* Br (elemental bromine) (I4/m, #87): B1WC computed energy gap 2.74 eV
* PtAg (R-3m), at 5 GPa: EAM (force field) mean atomic volume 15.2 A^3/atom
* NbNi3 (Pmmn, #59), -3% uniaxial strain along [100]: DFT (r2SCAN) a-axis length 4.089 Å, lattice parameter b 5.099 Å, c lattice constant 4.564 Å, calculated density 9.389 g/cc, ⟨dNN⟩ 2.514 Å, shortest center-to-vertex distance in the Ni coordination polyhedron 2.498 Å; vs measured: NbNi3 (Pmmn): a = 4.26, b = 5.116, c = 4.565 Å (diffraction, on the paper's own axes)
* La3CuZrS7 (P6_3, #173), +2.4% biaxial strain in the (10-10) plane: r2SCAN+SOC hole effective mass mh* harmonically averaged over directions 1.793 m_e
* SnGeSeTe (R3m), +1% biaxial strain in the (10-10) plane: mBJ computed energy gap 0.52 eV
* GaAl4P2As3 (I-4m2, #119): r2SCAN+D3(BJ) mean atomic volume 21.6 A^3/atom
* Cu2CdPbSeS3 (P1, #1): DFT (r2SCAN) ΔEf -0.43 eV per atom
* BaSrAg2P2 (P-3m1, #164): MS2 mean atomic volume 24.4 A^3/atom
* Nb2BiS6 (C2/m, #12), -1.5% biaxial strain in the (001) plane: DFT (r2SCAN) maximum distance from Nb to its first-shell neighbors 2.514 Å, relative change in the (001) interplanar spacing 1.305 %
* Mg2AsN3 (Cmc21): hybrid DFT (HSE06) a-axis length 9.924 Å, lattice parameter b 5.738 Å, c lattice constant 5.026 Å, calculated density 3.841 g/cc, ⟨dNN⟩ 1.872 Å, shortest center-to-vertex distance in the As coordination polyhedron 1.755 Å
* BaPbAl4Se4Te4 (C222, #21): PET-MAD-S 1.6 (machine-learned potential) (remark: without LO-TO splitting) highest Γ-point phonon frequency 402 cm⁻¹
* RbTaCl6 (C2/m, #12): DFT (r2SCAN) calculated density 3.405 g/cc, ⟨dNN⟩ 2.505 Å, a-axis length 8.037 Å, lattice parameter b 9.652 Å, c lattice constant 6.281 Å, interaxial angle β in the conventional cell 106.5 deg